In the lab, Rb2SnCl6 (Fm-3m) shows an optical gap of 4.42 eV (powder, diffuse reflectance). According to GW (G0W0 from PBE), vacancy-ordered double perovskite Rb2SnCl6 in Fm-3m has a calculated bandgap of 5.0 eV. At the PBE+U level, Na3CdNi2F9 in P4/mmm shows a calculated E$_{g}$ sampled on the k-grid (possibly larger than the full-zone gap, set to 0 when less than 0.1 eV) of 2.41 eV. At the Tersoff (force field) level, ZB GaAs (biaxially strained by -1.5% in the (001) plane) shows a strain energy E$_{s}$ of 4.427 meV atom⁻¹ and a direction-averaged in-plane stress σ$_{ip}$ (positive for tension) of -2.139 GPa. According to DFT (LDA), K2CuF4 in I4/mmm (remark: not the ground state) has a max. atomic spin moment m$_{s}$ of 0.000 Bohr magnetons. At the r²SCAN+D3(BJ) level, wurtzite AlN in P63mc (-1.6% uniaxial strain along [11-20]) shows a conduction-band effective mass of 0.31 m₀. According to DFT-PBEsol, AlNbO4 in P21/c has an atomic volume of 9 A^3/atom. According to optB86b-vdW, Ge$_{2}$N$_{2}$O in Cc, No. 9 has a conduction-band effective mass of 0.31 m₀. At the DFT-PBEsol level, CoCu in P-6m2 shows a N(E) within ~0.2 eV of E$_{F}$ of 1.060 states/eV per atom, a mean Fermi speed of 3.017 10⁵ m/s, a spin polarization near E$_{F}$ of -67.36 %, a G$_{VRH}$ of 72.49 GPa, a VRH Young's modulus of 193.2 GPa and a c$_{11}$ of 321.4 GPa. At the MACE-MPA-0 (machine-learned potential) level, FePdNi in Imm2 shows an atomic volume of 13 A^3/atom. According to DFT-PBEsol, wurtzite GaSb (-2.4% uniaxial deformation along [11-20]) has a mean ε$_{trans}$ of 0.586 %. As measured, BN (F-43m) has a volume of 5.91 Å³/atom (diffraction). According to PET-OMAD-S (machine-learned potential), w-BN in P6$_{3}$mc, No. 186 has an atomic volume of 6 A^3/atom. At the DFT-r2SCAN level, Cd$_{3}$SeTe$_{2}$ in C222, No. 21 (-4.5% biaxial strain in (100), no Poisson relaxation) shows a strain energy E$_{s}$ of 49.97 meV atom⁻¹ and a direction-averaged in-plane stress σ$_{ip}$ (positive for tension) of -6.407 GPa.